Simulation summary

(10-10)-oriented 4H-Ge surface (P6₃/mmc, no. 194), 10.4 Å film, hydrogen-capped; r²SCAN; nucleus-to-nucleus film thickness excluding hydrogen atoms: 9.118 Å; shortest distance between non-H atoms: 2.436 Å
In2GaPAs2 (P3m1), (11-20) surface, 6.3 Å film; GGA-PBEsol; CBM depth below vacuum: 4.57 eV
Al₄HfZrC₅ (R3m, no. 160), neutral Hf antisite on the Al site (site 2 of 4), 33-atom cell, from the pure elements; SevenNet-0 (machine-learned potential); E_form: -0.69 eV
(100)-oriented SrSnP surface (P4/nmm, no. 129), 8.6 Å film; GGA-PBEsol; WF: 3.43 eV
MnS₂ (P-1, no. 2); PBE+D3(BJ); calculated E_gap: 0.23 eV [expt.: MnS2 (Pa-3): band gap = 2.0 eV (approximate value quoted from Zhou et al.)]
BaSrO4 (Pmn21); GGA-PBEsol; volume: 19.0 Å^3/atom
TiMoS₂Se₂ (P3m1, no. 156), neutral S monovacancy (next to 3 Ti), 24-atom cell; r2SCAN+D3(BJ); mean radial displacement of the defect's first coordination shell (positive outward): 0.264 Å; maximum host-atom displacement: 0.677 Å
(110)-oriented NaAgCl₂ surface (P4/mmm, no. 123), 11.0 Å film; HSE06@PBE; calculated E_gap: 3.01 eV
CoPd₃Ag₅Sn₃ (P3m1, no. 156); GGA-PBEsol; volume: 16.8 Å^3/atom
WMoO6 (Pm), sheet, 1 layer; DFT-LDA; calculated E_gap: 1.13 eV
In₂TeSe (R3m, no. 160), ultrathin sheet, 3 layers; PBE+D4; cleavage energy E_cl: 0.32 J/m²
(100)-oriented Ru₂GaP surface (P2₁, no. 4), 9.4 Å film; GGA-PBE (remark: doubtful: it includes the strain energy of another functional's geometry); specific surface energy: 1.89 J/m²
wurtzite AlP (P63mc), (10-10) surface, 16.7 Å film; HSE; calculated E_gap: 2.53 eV [expt.: bulk AlP (cubic, F-43m): band gap = 2.42 eV]
(010)-oriented MoFe surface (Cmme, no. 67), 4.2 Å film; GGA-PBE; net magnetic moment μ: 1.16 μB/atom
Rb (Im-3m, no. 229), substitutional Ba impurity, 1 in 32; PBE+D3(BJ); average DOS within approximately ±0.4 eV of the Fermi level: 0.967 states/eV per atom
Zr₃GeO₈ (I-42m, no. 121), Ta on the Zr site (4-fold site), 1 in 6; LAK; total magnetic moment per cell: 1 μB; maximum spin magnetic moment on a single atom: 0.663 μB
(010)-oriented AgCu₂Sn surface (P2₁/m, no. 11), 9.0 Å film; PBE+D3(BJ); WF: 4.47 eV
AlCu (P21/m), (010) surface, 8.1 Å film; GGA-PBEsol; WF: 4.25 eV
Ge3SSeTe (Cm), neutral Ge-on-Se antisite, 24-atom cell, from the pure elements; PET-OMAD-S (machine-learned potential); E_form: 1.26 eV
pseudobrookite-type MgTi₂O₅; GGA-PBE (remark: doubtful: it includes the strain energy of another functional's geometry); formation energy from the elements: -2.96 eV per atom [expt.: formation enthalpy = -2508 kJ/mol (powder, 298 K, quoted from thermochemical tables)]
CdHgSSe (Pmm2, no. 25), neutral Se monovacancy, 32-atom cell; r²SCAN; calculated largest spacing between adjacent energy levels near the Fermi level: 1.091 eV; calculated HOMO-LUMO gap: 1.091 eV
(11-20)-oriented NaYO₂ surface (R-3m, no. 166), 6.8 Å film; HSE06@PBE; calculated smallest direct gap: 4.035 eV
HfTiGe2Si2 (F222), (110) surface, 8.6 Å film; r²SCAN; average DOS within approximately ±0.2 eV of the Fermi level: 0.509 states/eV per atom
InGaAl₂O₆ (R3, no. 146); MACE-MPA-0 (machine-learned potential); Hill shear modulus: 94.74 GPa; polycrystalline Young's modulus (Hill): 244.7 GPa; second-order elastic constant C11: 355.3 GPa; second-order elastic constant C12: 155.9 GPa; second-order elastic constant C13: 108.5 GPa; second-order elastic constant C33: 312.8 GPa
BeSiP2 (R3m), (11-20) surface, 10.8 Å film; GGA-PBEsol; specific surface energy: 1.06 J/m²
Ti2Mo2CN (I-4m2); PET-OMAD-S (machine-learned potential); volume: 12.3 Å^3/atom
SnSi₄C₅ (P3m1, no. 156), Bi on the Sn site, 1 in 4; PET-OMat-S (machine-learned potential); substitution energy E_sub: 2.37 eV
PtS₂, neutral S antisite on the Pt site in a sheet, under +2% of biaxial strain in its plane, 36-atom cell; r²SCAN; calculated largest spacing between adjacent energy levels near the Fermi level: 0.946 eV; calculated HOMO-LUMO gap: 0.946 eV
(10-10)-oriented delta′-NbN surface (P6₃/mmc, no. 194), 7.6 Å film; GGA-PBE; calculated E_gap: 0.00 eV [expt.: bulk NbN (phase not stated): band gap = 0 eV (a metal, no gap)]
ScAlO₃ (R3c, no. 161); GGA-PBEsol; a-axis lattice constant: 5.067 Å; lattice constant c: 13.17 Å; volumetric mass density: 4.082 g cm⁻³; mean nearest-neighbour distance: 1.913 Å; mean separation ⟨d⟩ between scandium and its 6 closest neighbors: 2.121 Å [expt.: ScAlO3 (perovskite, Pnma): density = 4.28 g/cm³]
InGaP₂ (Cm, no. 8); r²SCAN; volume: 23.0 Å^3/atom
WMo₂S₆ (Cm, no. 8), ultrathin sheet, 4 layers; HSE06@PBE; calculated E_gap: 1.44 eV